DFT results

PBEsol gives cubic Lu2 O7 Si2 in Fd-3m, cubic (under uniaxial strain of -0.5% in the [110] direction) a calculated Eg^dir of 5.232 eV. When unstrained Lu2 O7 Si2 (C2/m) is measured, the optical gap is 7.15 eV (10 K, exciton peak in synchrotron VUV luminescence excitation). LDA predicts that β-GaSe (-0.75% (0001) biaxial strain) has a calculated Eg^dir of 0.770 eV. Experiment gives unstrained GaSe (P63/mmc) a smallest direct gap of 1.97 eV (powder, diffuse reflectance). HSE06@PBE predicts that monoclinic Al2 As1 P1 in Cm, monoclinic (+1.6% (001) biaxial strain) has a calculated Eg^dir of 2.464 eV. GW (G₀W₀@LDA) predicts that rock-salt CsCl in Fm-3m (at 6 GPa) has a calculated Eg^dir of 7.309 eV. Experimentally, CsCl (Pm-3m) at ambient pressure has a band gap of 8.3 eV. RPBE gives orthorhombic C1 Ge1 O8 Si1 Sn1 in Imm2, orthorhombic a calculated Eg^dir of 2.230 eV. HSE06 gives trigonal Ga1 In3 S1 Se3 in P3m1, trigonal ([1-100], [0001] shear strain component = +4.5%) a calculated Eg^dir of 1.316 eV. r²SCAN gives tetragonal As2 Cd1 in I4122, tetragonal a calculated Eg^dir of 1.169 eV. revPBE+U predicts that rhombohedral Mg3 O4 Zn1 in R-3m, rhombohedral has a calculated Eg^dir of 3.710 eV. HSE06@PBE predicts that orthorhombic Ge1 Hf1 O4 in Cmmm, orthorhombic (-1.6% (010) biaxial strain) has a calculated Eg^dir of 3.686 eV. LDA gives trigonal Al1 N3 Y2 in P-3m1, trigonal a calculated Eg^dir of 1.424 eV. PBE0 gives hexagonal In1 Te1 in P63/mmc, hexagonal a calculated Eg^dir of 1.548 eV. Experimentally, In1 Te1 (P63/mmc) has a band gap of 1.8 eV (film, 2 layers, scanning tunnelling spectroscopy). HSE06@PBE predicts that orthorhombic H1 In1 O2 in Pnnm, orthorhombic has a calculated Eg^dir of 3.786 eV. Measurements on H1 In1 O2 (Pmn21) find an optical gap of 3.7 eV (at an unstated temperature, by diffuse reflectance, on a powder).